Simulation summary

At the BEEF-vdW level, Mn3Co4Ge in Cmcm (remark: doubtful: it includes the strain energy of another functional's geometry) shows a formation energy of -0.15 eV/atom. At the MACE-MPA-0 (machine-learned potential) level, Ni3Pt4Cu in P4/mmm (remark: without LO-TO splitting) shows a highest zone-center phonon of 227 cm-1. Measurements on unstrained PbSnO3 (Fd-3m) find a band gap of 2.8 eV (powder, UV-vis diffuse reflectance). At the rMS-RPBEl level, lead metastannate in I4/mcm, No. 140 (+0.75% biaxial strain in the (001) plane) shows a calculated band gap of 1.71 eV. At the SevenNet-0 (machine-learned potential) level, Mn2Rh3Ge in P-3m1, No. 164 shows a formation energy of -0.37 eV/atom. According to GGA-PBEsol, Cs2KIrO6 in Fm-3m, No. 225 has a volume of 17.8 Å³/atom. According to HLE17, HfSnO4 in P4/nmm (remark: doubtful) has a hole mass (harmonic mean over directions) of 1.111 m_e. At the r²SCAN level, Mg4Pd3Cu in Pmmm, No. 47 shows a calculated band gap of 0.00 eV. At the HSE03 level, Rh6Al5Ga3 in Pm, No. 6 shows a calculated band gap of 0.00 eV. According to r2SCAN+D3(BJ), Zr3PtS8 in P-3m1, No. 164 has a hole mass (harmonic mean over directions) of 1.216 m_e. At the r2SCAN+D3(BJ) level, C12H4F4Cl2Se2 in P-1, No. 2 (-1.5% uniaxial strain along [010]) shows a calculated smallest direct gap of 1.865 eV. According to r²SCAN, germanium tetrahydride in C2/c, No. 15 (remark: doubtful: it includes the strain energy of another functional's geometry) has an energy relative to the P212121 structure of 153.0 meV/atom. In the lab, unstrained Nb2O5 (U3O8 type) shows a band gap of 3.3 eV. According to GGA-PBEsol, N-niobium(V) oxide (+2% biaxial strain in the (001) plane) has a calculated band gap of 1.44 eV. According to HSE, ZrV2Te4 in Cm, No. 8 has a magnetic moment of 0.00 μB/atom. According to PBEsol+U, CeCu2BiO2Se2 in P4mm has a magnetic moment of 0.11 μB/atom. According to PET-OMat-S (machine-learned potential), NbHfCN in R3m, No. 160 has a formation energy of -1.13 eV/atom. According to mBJ, Ba2SrTa2O8 in R-3m, No. 166 has a calculated band gap of 6.36 eV. According to rVV10, CH6F6N3As in R-3m, No. 166 has a volume of 9.6 Å³/atom. According to r²SCAN, In3AlP2Sb2 in Cm, No. 8 has an energy relative to the Fmm2 order of -24.05 meV/atom. At the r²SCAN level, RbBaAs in P-62m shows a hole mass (harmonic mean over directions) of 0.407 m_e, a shear modulus (Hill average) of 6.66 GPa, a Young's modulus (Hill average) of 18.35 GPa, an elastic constant C11 of 33.65 GPa and an elastic constant C12 of 27.61 GPa. At the r²SCAN level, MgCd3S2Se2 in Fmm2, No. 42 shows a formation energy of -0.96 eV/atom. In experiments on WS2 (P63/mmc), the bulk modulus is 61 GPa. According to GFN1-xTB (tight binding), 3R-tungsten disulphide in R3m, No. 160 (remark: doubtful: it relaxed to a cell whose proportions differ from the given one's by over 8%) has a bulk modulus of 62 GPa. According to PET-MAD-S 1.6 (machine-learned potential), cadmium polonide in F-43m, No. 216 has a shear modulus (Hill average) of 10.94 GPa, a Young's modulus (Hill average) of 29.88 GPa, an elastic constant C11 of 45.12 GPa, an elastic constant C12 of 32.89 GPa, an elastic constant C44 of 16.16 GPa and a Poisson's ratio (Hill average) of 0.365. At the sX-LDA level, Rb2ZnSnTe4 in I-42m shows a calculated smallest direct gap of 1.531 eV and a hole mass (harmonic mean over directions) of 0.689 m_e. According to GGA-PBEsol, CaPdSn2 in Cmcm, No. 63 (at 6 GPa) has a volume of 21.0 Å³/atom. At the B1WC level, TiSn3S7Se in R3m, No. 160 shows a calculated band gap of 1.32 eV. At the GGA-PBEsol level, Nb2GaC MAX phase in P63/mmc shows a formation energy of -0.62 eV/atom. According to PET-OMat-S (machine-learned potential), RbK5P2 in P3m1, No. 156 has a bulk modulus of 13 GPa. According to GGA-PBEsol, U2N2Te in I4/mmm, No. 139 (+5.4% shear strain between [100] and [001]) has a magnetic moment of 0.80 μB/atom. At the HSE06+D3(BJ) level, indium(III) chloride in Immm, No. 71 (at 2 GPa) shows a calculated band gap of 3.79 eV. According to r²SCAN, Ni3Bi2Te2 in C2/m, No. 12 (remark: doubtful: the average over energy may be far from the value at the Fermi level itself, and can even change the other way) has a density of states within about 0.2 eV of the Fermi level of 0.575 states/eV per atom. According to r²SCAN, ScS4 in P4/mcc, No. 124 has a bulk modulus of 53 GPa. According to TASK, C5FeO5 in C2/c (at 2 GPa) (remark: doubtful) has a hole mass (harmonic mean over directions) of 7.140 m_e.